First-principles data

formula; space group; system; method; remark; result; lab value
Na2LiRhCl6; R3; -; HSE; -; computed direct gap Eg,dir 3.731 eV; -
cubic SrF2; Fm-3m; started as Pnma; PET-OMAD-S (machine-learned potential); -; atomic volume 15.9 A^3/atom; volume = 16.26 Å³/atom (diffraction)
LiAlO2; I-42d; -; r²SCAN; -; atomic volume 10.1 A^3/atom; LiAlO2 (P41212): volume = 10.43 Å³/atom (345 K, diffraction)
Ag1 Si1 Sr2; Amm2; -; vdW-DF3-opt1; doubtful: it includes the strain energy of another functional's geometry; E_form -0.35 eV atom⁻¹; -
As2 La3 S1; P-3m1; -; r²SCAN; -; product of resistivity and electron mean free path along the c direction 27.53 10⁻¹⁶ Ω m²; -
Ge1 Si3 V1 W1; Amm2; -; GGA-PBEsol; -; computed band gap 0.00 eV; -
As5 Ga6 P1; P3m1; -; GGA-PBEsol; -; minimum optical phonon frequency ω_min at the Γ point (imaginary modes negative) 38.45 1/cm; -
HRhSe2; Pmn21; -; r²SCAN+D3(BJ); -; E_form -0.30 eV atom⁻¹; -
Ga4 Mn1; Im-3m; biaxially strained by -1% in the (111) plane; HSE; -; net magnetic moment μ 0.00 μ_B/atom; -
Au1 Sc1 Si1; F-43m; -; PBEsol on HSE06 bands + SOC; -; "electron mobility (directional average, 300 K) 178.9 cm²/Vs; μp at 300 K (isotropic average) 509.8 cm²/Vs"; -
Ga1 Ir3 Ti2; P4/mmm; -; HSE; -; E_form -0.86 eV atom⁻¹; -
Hg3 S4 Se2 Zn3; P3m1; -; PET-MAD-S 1.6 (machine-learned potential); -; "minimum optical phonon frequency ω_min at the Γ point (imaginary modes negative) 20.56 1/cm; Tr(κL)/3 at 300 K 1.271 W/mK; κL (⊥ c, 300 K) 1.596 W/mK; κL along the c axis at 300 K 0.623 W/mK; average κL at 300 K (isotopically pure) 1.294 W/mK"; -
I2 O1 Sr2; Ibam; -; r²SCAN; -; atomic volume 32.2 A^3/atom; volume = 31.09 Å³/atom (173 K, diffraction)
Br3 Cl2 I1 Rb6; C2; -; GGA-PBEsol; -; computed band gap 4.07 eV; -
wurtzite ZnO; P63mc; +0.8% biaxial strain in the (10-10) plane; DFT-LDA; -; computed band gap 0.77 eV; unstrained ZnO (wurtzite, P63mc): band gap = 3.2 eV
ScHf3Ti2; P-62m; -; GGA-PBEsol; -; "minimum optical phonon frequency ω_min at the Γ point (imaginary modes negative) 100.0 1/cm; basal-plane ρe-ph at 300 K 41.49 μΩ·cm; c-axis electron-phonon resistivity at 300 K 65.43 μΩ·cm; electron-phonon coupling constant λ 0.314; electron mean free path λ (300 K) 4.636 nm"; -